ordered Hf0.5Ti0.5Ni3 (space group #187) by PET-OMat-S (machine-learned potential) (remark: without LO-TO splitting) → highest phonon wavenumber at q = 0 (without LO–TO splitting) 268 cm^-1
TiNiSb (space group P4/nmm) by LDA (remark: without LO-TO splitting) → highest phonon wavenumber at q = 0 (without LO–TO splitting) 263 cm^-1
monoclinic nickel tungstate, biaxial ε∥ = +2%, (001) plane by HSE06 (remark: not the ground state; without LO-TO splitting) → highest phonon wavenumber at q = 0 (without LO–TO splitting) 900 cm^-1 [lab value: unstrained NiWO4 (P2/c): highest zone-centre phonon 887 cm⁻¹ (powder, Raman scattering)]
ordered ZnS0.5Se0.5 (space group #122), biaxial ε∥ = +0.5%, (110) plane by MACE-MPA-0 (machine-learned potential) (remark: without LO-TO splitting) → highest phonon wavenumber at q = 0 (without LO–TO splitting) 283 cm^-1